| formula | space group | case | theory | remark | result | observed |
|---|---|---|---|---|---|---|
| Ni3P | I-4 | - | OFR2 | - | volume 10.6 Å³ per atom | volume 10.98 Å³/atom (diffraction) |
| CsYTe3O8 | #148 | - | rev-vdW-DF2 | - | energy of formation -1.82 eV per atom | - |
| Cs2PdSe8 | #142 | - | DFT-HSE06 | - | lattice constant a 15.256 Å; lattice constant c 13.465 Å | - |
| C14 Laves phase NbFe2 | - | - | B3LYP | - | energy of formation 0.03 eV per atom | formation enthalpy -61.505 kJ/mol (298 K) |
| spinel MnCr2S4 | Fd-3m | - | LAK | - | energy of formation -1.17 eV per atom | - |
| Ba3MgSb2O9 | #194 | - | DFT-HSE06 | - | lattice constant a 5.852 Å; lattice constant c 14.452 Å | a = 5.844, c = 14.409 Å (diffraction) |
| lanthanum nickel carbide (LaNiC2) | #38 | - | DFT-PBE | - | energy of formation -0.25 eV per atom | - |
| cubic rubidium hexaiodotellurate | - | - | optB88-vdW | - | energy of formation -0.81 eV per atom | - |
| CsCl-type TmZn | - | - | revPBE+D3 | - | lattice constant a 3.460 Å | a = 3.516 Å (CsCl type, 298 K) |
| Zn2P2S6 | C2/m | on the r2SCAN+rVV10 structure | r²SCANh | - | computed least direct gap 3.51 eV | - |
| orpiment (As2S3) | P21/c | - | revTPSS | - | volume 24.1 Å³ per atom | volume 23.14 Å³/atom (diffraction) |
| α-phosphorus sesquisulfide | - | - | PET-OMATPES (a learned potential that was trained on r²SCAN), at its own relaxed structure and not DFT's | - | energy of formation -0.14 eV per atom | formation enthalpy -37 kcal/mol, or -0.229 eV/atom (298 K) |
| tetragonal scheelite bismuth vanadate | - | geometry: r2SCAN-rVV10 | DFT-r2SCAN | of the electrons alone, at long wavelengths | refractive index 2.55; birefringence 0.202 | BiVO4 (phase not stated): refractive index 2.45 (at 670 nm, mean index) |
| rock-salt RbI | Fm-3m | - | r²SCAN+rVV10, Reuss's bound at 300 K | - | bulk modulus 11 GPa | bulk modulus 10.77 GPa (rock salt, single crystal, 300 K, adiabatic, ultrasonic pulse) |
| Magnéli phase V5O9 | #2 | - | r²SCAN0 | - | spin moment of V 1.55 μB | - |
| C15 NbCr2 | Fd-3m | - | DFT-r2SCAN | - | cohesive energy 4.30 eV per atom | - |
| KCu4AsS4 | #4 | - | DFT-PBE | - | volume 20.0 Å³ per atom | volume 19.65 Å³/atom (293 K, diffraction) |
| Cu6Sn5 | #15 | - | vdW-DF-cx | - | elastic constant C33 147 GPa; elastic constant C44 35.7 GPa; elastic constant C66 42.2 GPa | - |
| millerite (NiS) | R3m | - | HSEsol | - | volume 14.1 Å³ per atom | volume 13.96 Å³/atom (diffraction) |
| chalcopyrite-type zinc silicon phosphide | - | - | r²SCANh | - | isotropic shear modulus 60.6 GPa; isotropic Young's modulus 150 GPa; isotropic Poisson's ratio 0.237; elastic constant C11 152 GPa; elastic constant C12 63.2 GPa; elastic constant C13 69.1 GPa | - |
| BaAl4Se7 | #7 | - | revPBE+D3 | - | computed band gap 2.48 eV | - |
| wakefieldite (yttrium orthovanadate) | - | - | vdW-DF2 | - | lattice constant a 7.255 Å; lattice constant c 6.441 Å | a = 7.118, c = 6.289 Å (zircon, 293 K, diffraction) |
| AgPd(IO3)3 | #2 | geometry optimized with r2SCAN | evGW0 | - | computed least direct gap 4.00 eV | - |
| Ba3Ho2P4S16 | #60 | - | SCAN | - | lattice constant a 19.207 Å; lattice constant b 10.291 Å; lattice constant c 12.655 Å | a = 19.088, b = 10.248, c = 12.565 Å (293 K, diffraction, on the paper's own axes) |
| orthorhombic silicon phosphide | - | geometry: r2SCAN-rVV10 | CAM-B3LYP | - | computed band gap 4.58 eV | band gap 1.71 eV |
| Be3Mn4Si3O12S | P-43n | - | r²SCAN+U | - | computed least direct gap 3.90 eV | - |
| KBiSe2 | #166 | geometry: r2SCAN-rVV10 | LC-ωPBE | - | computed band gap 5.81 eV | optical gap 1.09 eV (at room temperature, by diffuse reflectance, on a powder) |
| goslarite (ZnSO4·7H2O) | - | - | MS2 | - | energy of formation -1.09 eV per atom | formation enthalpy -3077 kJ/mol for ZnSO4(H2O)7 (orthorhombic) |
| LiEuPSe4 | #40 | - | PBE0 | in its own antiferromagnetic order | net moment 0.00 μB per atom | - |
| Ba2B10O17 | #2 | geometry optimized with r2SCAN | B3LYP | it relaxed far from the starting structure | computed least direct gap 8.04 eV | - |
| NaInSe2 | R-3m | - | B3LYP | - | computed band gap 1.98 eV | - |
| CsBiGeS4 | #14 | - | revTPSS | - | energy of formation -0.72 eV per atom | - |